{"compound": "Co2Si3", "space_group": "P6_3/mmc, no. 194", "system": "no spin", "method": "DFT (r2SCAN)", "theoretical band gap [eV]": 0.00}
{"compound": "CsSmCdTe3", "space_group": "Cmcm", "method": "hybrid DFT (HSE06)", "remark": "4f levels left out", "theoretical band gap [eV]": 2.15}
{"compound": "BaPb7Zr4Ti4O24", "space_group": "Fmm2, no. 42", "method": "r2SCANh", "theoretical band gap [eV]": 3.32}
{"compound": "MgZn31O16S16", "space_group": "C2, no. 5", "method": "r2SCANh", "theoretical band gap [eV]": 2.49}
{"compound": "NASICON-type Nb2(PO4)3", "method": "r2SCAN+rVV10", "theoretical band gap [eV]": 0.00}
{"compound": "ordered Mg0.25Zn0.75O", "space_group": "Cm, no. 8", "method": "an optimally tuned hybrid with spin-orbit coupling", "theoretical band gap [eV]": 4.17, "lab value": "Mg0.25Zn0.75O (alloy, P63mc): band gap 3.83 eV (film, optical absorption)"}
{"compound": "Sc4SeS5", "space_group": "C2/m", "method": "DD-RSH-CAM with spin-orbit coupling", "theoretical band gap [eV]": 1.25}
{"compound": "NaGaTe2", "space_group": "I4/mcm, no. 140", "system": "start: r²SCAN", "method": "GW (G0W0 from r2SCAN)", "theoretical band gap [eV]": 1.26}
{"compound": "AsSe2", "space_group": "C2/m, no. 12", "method": "hybrid DFT (HSE06)", "theoretical band gap [eV]": 1.10}
{"compound": "SrLa2WO7", "space_group": "P21/c", "method": "hybrid DFT (HSE06)", "theoretical band gap [eV]": 4.46}
{"compound": "ordered In0.75Al0.25N", "space_group": "Cm, no. 8", "method": "hybrid DFT (HSE06)", "theoretical band gap [eV]": 1.47}
{"compound": "Bi12Ta3ReO28", "space_group": "P1", "method": "DFT (r2SCAN)", "theoretical band gap [eV]": 0.78}
{"compound": "Ba3SnO4", "space_group": "Pmn21", "method": "hybrid DFT (HSE06)", "theoretical band gap [eV]": 2.90}
{"compound": "CaSb2Te4", "space_group": "R-3m, no. 166", "system": "start: r²SCAN", "method": "GW (G0W0 from r2SCAN)", "theoretical band gap [eV]": 0.96}
{"compound": "ZrCuSiAs-type LaZnAsO", "method": "hybrid DFT (HSE06)", "theoretical band gap [eV]": 1.31, "lab value": "band gap 1.5 eV (tetragonal ZrCuSiAs-type, quoted from earlier work)"}
{"compound": "Ti3SnO8", "space_group": "Cmmm", "method": "G0W0 with spin-orbit coupling", "theoretical band gap [eV]": 3.45}
{"compound": "alpha-P4S4", "method": "DD-RSH-CAM", "theoretical band gap [eV]": 3.45}
{"compound": "HfSi2O6", "space_group": "C2/c", "method": "hybrid DFT (HSE06)", "theoretical band gap [eV]": 6.37}
{"compound": "Ga3AsTeSe2", "space_group": "Cm, no. 8", "method": "G0W0 with spin-orbit coupling", "theoretical band gap [eV]": 1.13}
{"compound": "BaVWO6", "space_group": "C2/c, no. 15", "method": "r2SCAN+U", "theoretical band gap [eV]": 1.28}
{"compound": "La2MgPd2", "space_group": "P4/mbm", "method": "DFT (r2SCAN)", "theoretical band gap [eV]": 0.00}
{"compound": "ordered Ga0.5Al1.5O3", "space_group": "R-3, no. 148", "method": "hybrid DFT (HSE06)", "theoretical band gap [eV]": 6.89, "lab value": "Ga0.5Al1.5O3 (alloy, R-3c): band gap 7.88 eV (film, XPS energy-loss onset)"}
{"compound": "ZrSnO4", "space_group": "P2/c, no. 13", "method": "DD-RSH-CAM with spin-orbit coupling", "theoretical band gap [eV]": 6.51}
{"compound": "Cs2Mo3O10", "space_group": "C2/c", "method": "hybrid DFT (HSE06)", "theoretical band gap [eV]": 4.93}